Computed values

| Crystal | Symmetry | Method | V/N [Å3/atom] | measured |
|---|---|---|---|---|
| Rb2SnGeSbBi | Cm, #8 | HISS | 37.2 | - |
| MgBa2As2 | Cmc2_1, #36 | DFT (PBEsol) | 31.5 | - |
| AlB4P5 | R3m, #160 | DFT (r2SCAN) | 13.3 | - |
| Al | Fm-3m, #225 | SevenNet-0 (machine-learned potential) | 16.5 | volume = 16.60 Å³/atom (diffraction) |